Simulation summary

tetragonal La2EuO2 (I4/mmm, No. 139)
functional: HSE06 hybrid DFT
calculated energy gap: 0.00 eV

tetragonal PaPd6Bi (P4/mmm, No. 123)
functional: DFT-LDA
calculated energy gap: 0.00 eV

trigonal NaSc24Sb6N21 (P-31m, No. 162)
functional: r2SCAN meta-GGA
calculated energy gap: 0.00 eV

triclinic Li4WO5 (P-1, No. 2)
functional: HSE06 hybrid DFT
calculated energy gap: 5.09 eV
measured: optical gap 4.12 eV (powder, absorption onset in UV-Vis diffuse reflectance)

Mg3Se2S (Cmc21)
functional: DD-r2SCANH with spin-orbit coupling
calculated energy gap: 4.85 eV

triclinic La8Sc8SbAsSe12S8Br2 (P1, No. 1)
functional: G0W0 with spin-orbit coupling
calculated energy gap: 2.15 eV

orthorhombic GdPSe (Pnma, No. 62)
functional: r2SCAN meta-GGA
calculated energy gap: 0.00 eV

Cs2Ge2SiO7 (C2/c)
functional: r2SCAN+rVV10
calculated energy gap: 3.62 eV